| Compound | Space group | Case | Functional | Atomic volume [Å^3/atom] | experiment |
|---|---|---|---|---|---|
| orthorhombic Hf1 S2 | Pca21 | - | DFT (r2SCAN) | 19.6 | - |
| trigonal As2 O6 Ra1 | P-31m | +1.6% uniaxial deformation along [1-100] | SOGGA | 14.1 | - |
| Ni4Au3 | I4/mmm | no spin | r2SCAN+rVV10 | 13.3 | - |
| orthorhombic Ga1 N3 Sc2 | Cmcm | 44% unlike-species pairs, Cmcm ordering | DFT (PBEsol) | 12.4 | - |
| C2H2N2O | Pnma | - | MACE-MPA-0+D3(BJ) (machine-learned potential) | 11.7 | - |
| brookite TiO2 | Pbca | -0.75% uniaxial deformation along [100] | PET-MAD-S 1.6+D3(BJ) (machine-learned potential) | 10.6 | unstrained TiO2 (Pbca): volume 10.72 Å³/atom (diffraction) |
| orthorhombic ordered Ba0.5Sr0.5Al2Te2Se2 | C222 | - | MACE-MPA-0 (machine-learned potential) | 32.8 | - |
| orthorhombic ordered PbGe0.8Sn0.2 | Imm2 | - | DFT (PBEsol) | 32.7 | - |
| cubic Mg1 Rh2 V1 | Fm-3m | - | DFT (r2SCAN) | 14.0 | - |
| tetragonal Al2 Co1 Cu1 Pt2 Ta2 | P-4m2 | - | MACE-MPA-0 (machine-learned potential) | 14.8 | - |
| TiRhCu2 | I4/mmm | +3% uniaxial strain along [100] | DFT (r2SCAN) | 13.1 | - |
| trigonal Ga1 In5 Sb6 | P3m1 | at 4 gigapascals | DFT (PBEsol) | 30.9 | - |